{"compound": "RbTlPdF3Br", "space_group": "Pm", "system": "+1% biaxial strain in the (001) plane", "method": "DFT (PBEsol)", "average volume per atom [Å³/atom]": 22.5}
{"compound": "K2SnCl6", "space_group": "P-3m1", "method": "HSE06 hybrid DFT", "average volume per atom [Å³/atom]": 30.9, "experimental value": "K2SnCl6 (P4/mnc): volume = 27.61 Å³/atom (diffraction)"}